compound	symmetry	system	functional	remark	result	measured
BiCu4As3S4	Pm	(001) biaxial strain, ε = -1.6%	GGA-PBEsol	-	volume 19.7 A^3/atom	-
B2 OsSi	-	-	MACE-MPA-0 (machine-learned potential)	without LO-TO splitting	highest Γ-point phonon frequency 199 cm^-1	-
ordered Ta0.5Nb0.5C	P-6m2	-	MACE-MPA-0 (machine-learned potential)	-	formation energy per atom -0.44 eV per atom	-
AuLi3	Fm-3m	-	r2SCAN+SOC	-	volume 15.2 A^3/atom	volume = 15.64 Å³/atom (diffraction)